Simulation summary

When Pb4ZnS2Te3 (space group Cm, no. 8) is calculated with SCAN (remark: doubtful), the effective mass of electrons is 0.30 m_0. When BaHg2As2 (space group I4/mmm) (+2.4% uniaxial strain along [110]) is calculated with PBE+D3+SOC, the DOS within ~0.2 eV of E_F is 0.374 states/eV per atom. Experiment gives Pt (Fm-3m) a volume of 15.09 Å³/atom (diffraction). We ran vdW-DF on Pt (space group Fm-3m) and found that its atomic volume is 16 Å³/atom. We ran DFT (PBEsol) on Ga2CS (space group P3m1, no. 156) and found that its bulk modulus B_0 is 96 GPa. We ran WC on MoTeO4 (space group Cmmm) and found that its net magnetic moment μ is 0.3 Bohr magnetons per atom. When a sheet of Bi2SeTe2 (-2% uniaxial strain in its plane, at right angles to a shortest lattice vector) is calculated with DFT (PBE), the calculated E_g is 1.0 eV. We ran DFT-LDA on a sheet of W2S3Se (remark: doubtful) and found that its EA is 4.3 eV. When CuAgAl2Se4 (space group I-4, no. 82) (+2% biaxial strain in the (001) plane, other dimensions held) is calculated with MACE-MPA-0+D3(BJ) (machine-learned potential), the E_strain is 7.353 meV per atom and the ⟨σ_∥⟩ (tension positive) is 2.442 GPa. We ran DFT (PBEsol) on GaAl6PAs6 (space group Imm2, no. 44) and found that its calculated E_g (direct) is 1.347 eV. We ran DFT (PBE) on ScGaAl2N4 (space group Cm, no. 8) (at 2.5 GPa) and found that its largest Al–ligand distance in the first coordination shell is 1.969 angstrom and its dilatation ΔV/V is -1.434 %. When Mn5Co3N2 (space group Pmm2, no. 25) (+1.2% shear strain between [010] and [100]) is calculated with DFT-LDA (remark: doubtful), the DOS within ~0.2 eV of E_F is 0.811 states/eV per atom, the spin polarization near the Fermi level is 30.33 %, the largest on-site spin moment is 2.613 Bohr magnetons, the E_strain is 0.562 meV per atom and the τ_shear is 1.546 GPa. In experiments on YAlO3 (perovskite, Pnma), the formation enthalpy is -1813.4 kJ/mol (298 K). When YAlO3 (space group Imma) is calculated with SevenNet-0+D3(BJ) (machine-learned potential), the ΔE_f is -3.4 eV/atom. We ran SevenNet-l3i5+D3(BJ) (machine-learned potential) on MgCdSn2O6 (space group R3) (-1.5% biaxial strain in the (11-20) plane) and found that its atomic volume is 12 Å³/atom. We ran DFT (PBE) on In3Ga4AlN8 (space group Pm) and found that its calculated density is 6.037 g/cm3, its mean nearest-neighbour distance is 1.985 angstrom, its cell parameter a is 5.799 angstrom, its lattice parameter b is 3.323 angstrom, its c lattice constant is 11.05 angstrom and its angle between the a and c axes of the conventional cell is 99.90 degrees. We ran SCAN on hexagonal close-packed Al (-2.4% biaxial strain in the (0001) plane) and found that its wavenumber of the lowest-lying optical phonon at the Brillouin zone centre (negative if imaginary) is 135.6 cm^-1. We ran DFT (PBE) on PbSnSeTe (space group R3m) (-3.6% biaxial strain in the (0001) plane, other dimensions held) and found that its E_strain is 27.85 meV per atom and its ⟨σ_∥⟩ (tension positive) is -4.148 GPa. We ran DFT (PBE) on Ga3Al3Sb3Bi2As (space group Cm, no. 8) (at 6 GPa) (remark: doubtful) and found that its effective mass of electrons is 0.15 m_0. We ran vdW-DF-C09 on SnBi4Te7 (space group P-3m1, no. 164) and found that its effective mass of electrons is 0.11 m_0. We ran DFT (PBE) on Al4Hf3C6 (space group R-3m, no. 166) and found that its DOS within ~0.4 eV of E_F is 0.139 states/eV per atom. We ran DFT (PBE) on TiGeSi (space group F222) (-3% uniaxial strain along [001]) and found that its largest Ti–ligand distance in the first coordination shell is 2.873 angstrom and its average transverse strain is 0.647 %. When C14 ZrMn2 (space group P63/mmc, no. 194) (no spin) is calculated with DFT (PBEsol), the atomic volume is 14 Å³/atom. We ran DFT (r2SCAN) on PbBi2ZrO6 (space group Pmm2, no. 25) (remark: doubtful) and found that its hole effective mass (harmonic mean over directions) is 1.199 m_0. We ran DFT (PBE) on LaPdInO4 (space group I4mm) (at 8 GPa) (remark: doubtful) and found that its DOS within ~0.2 eV of E_F is 0.090 states/eV per atom. We ran PET-OMAD-S (machine-learned potential) on Ge3Si (space group P-6m2) (+1.5% uniaxial strain along [0001]) and found that its wavenumber of the lowest-lying optical phonon at the Brillouin zone centre (negative if imaginary) is 51.13 cm^-1. When Ba4Zr3SnO12 (space group P4/mmm, no. 123) (+1% biaxial strain in the (001) plane) is calculated with DFT (PBEsol), the cell parameter a is 4.215 angstrom, the c lattice constant is 16.53 angstrom, the calculated density is 6.412 g/cm3, the mean nearest-neighbour distance is 2.253 angstrom, the d_min(Ba–first shell) is 2.920 angstrom and the largest Ba–ligand distance in the first coordination shell is 2.980 angstrom. When RbNaHI (space group P4mm) (+2% uniaxial strain along [001]) is calculated with DFT (PBE), the static ε_r is 8. As measured, BiFeO3 (R3c) has an ordered moment of 3.8 μB (for Fe, approximate). When BiFeO3 (space group P4mm) is calculated with vdW-DF-C09, the largest on-site spin moment is 3.730 Bohr magnetons. When Ni2HfMnO6 (space group R3, no. 146) is calculated with DFT (PBE) (remark: not the ground state), the calculated density is 7.226 g/cm3, the mean nearest-neighbour distance is 1.960 angstrom, the cell parameter a is 5.081 angstrom, the c lattice constant is 13.78 angstrom and the average nearest-neighbor distance at the 6-coordinate Mn site is 1.940 angstrom. When WMo3S4Se4 (space group Cm, no. 8) (+3% uniaxial strain along [001]) is calculated with PBE+D3(BJ), the cell parameter a is 25.43 angstrom, the lattice parameter b is 3.198 angstrom, the c lattice constant is 5.727 angstrom, the calculated density is 6.685 g/cm3, the mean nearest-neighbour distance is 2.448 angstrom and the d_min(W–first shell) is 2.413 angstrom. When CaSeO4 (space group F-43m) is calculated with DFT (PBEsol), the atomic volume is 17 Å³/atom. When GaAl3N4 (space group Pm, no. 6) (+1.5% biaxial strain in the (001) plane) is calculated with DFT (PBEsol), the wavenumber of the lowest-lying optical phonon at the Brillouin zone centre (negative if imaginary) is 175.2 cm^-1, the ε_∞ (isotropic average) is 4.901 and the orientationally averaged refractive index in the long-wavelength limit is 2.214. We ran DFT-LDA on InGaSSe (space group Pm) (-0.75% uniaxial strain along [100]) and found that its calculated E_g (direct) is 0.499 eV.